Calculated properties

PBEsol run on Nb2Co7 (space group C2/m) finished: lattice constant a = 4.514 Å, lattice constant b = 7.970 Å, lattice constant c = 6.083 Å, density = 9.466 g/cm³, mean distance to the nearest neighbour = 2.370 Å, β of the conventional cell = 106.5 ° [measured: a = 4.587, b = 8.151, c = 6.222 Å (synchrotron powder X-ray diffraction, on the paper's own axes)]